{"formula": "kyawthuite (bismuth antimonate)", "sg": "No. 15", "experiment": "highest zone-centre phonon 783 cm⁻¹ (powder, Raman)", "xc": "PET-OMat, harmonic, on a structure that the potential relaxed and DFT didn't", "remark": "without LO-TO splitting", "highest optical phonon frequency at Γ [1/cm]": 727}
{"formula": "orthorhombic tungsten ditelluride", "sg": "No. 31", "xc": "BEEF-vdW", "remark": "without LO-TO splitting", "highest optical phonon frequency at Γ [1/cm]": 230}
{"formula": "tetragonal potassium bifluoride", "experiment": "highest zone-centre phonon 1450 cm⁻¹ (infrared absorption between 90 and 293 K)", "xc": "PET-OMAD, harmonic, on a structure that the potential relaxed and DFT didn't", "remark": "without LO-TO splitting", "highest optical phonon frequency at Γ [1/cm]": 1633}
{"formula": "alpha-tin", "experiment": "Sn (diamond cubic (alpha-Sn), Fd-3m): highest zone-centre phonon 198 cm⁻¹ (film, 300 K, Raman spectroscopy)", "xc": "r2SCAN0", "remark": "without LO-TO splitting", "highest optical phonon frequency at Γ [1/cm]": 204}